crystal, space group, case, experimental value, method, remark, result
HfTiO4 (hafnium titanate), "P2_1, no. 4", "(100) face, 14.8-Å-thick slab", -, WC, -, electron affinity (EA) 4.98 eV
AlB2-type yttrium diboride, -, "Cl_B defect, (0001)-oriented, in-plane biaxial strain of -1%, 1 of 16 sites doped", -, DFT-LDA, doubtful: it includes the strain energy of another functional's geometry, substitution energy E_sub 0.16 eV
WC-type ZrS, P-6m2, -, "a = 3.446, c = 3.445 Å (powder)", DFT (PBE), -, a-axis lattice constant 3.454 Å; lattice constant c 3.462 Å; density 5.723 g/cm^3; nearest-neighbor distance averaged over all atoms 2.641 Å; average distance d_avg from S to the 6 nearest atoms 2.641 Å
NbMoCr2N2, "P4mm, no. 99", "(110) face, 8.5-Å-thick slab", -, DFT (PBEsol), doubtful: it includes the strain energy of another functional's geometry, surface energy per unit area 2.08 J/m2
θ-alumina, -, "(001) face, 22.0-Å-thick slab", -, DFT (PBE), -, nearest-neighbor distance averaged over all atoms 1.789 Å; slab thickness d between the centres of the outermost atoms 20.91 Å; minimum nearest-neighbour distance 1.715 Å
In2AlN3, "P3m1, no. 156", "In_Al^× defect (site 1 of 2), supercell size: 36 atoms, reference: pure elements", -, DFT (PBE), -, formation energy E_f 2.15 eV
RuNi3, "Pmmn, no. 59", "(100) face, 8.2-Å-thick slab", -, DFT (PBE), -, vacuum work function 5.11 eV
BiSbI6, "R3, no. 146", "atomically thin sheet, 2-layer-thick film", -, PBE+D3, -, "calculated direct gap Eg,dir 2.242 eV"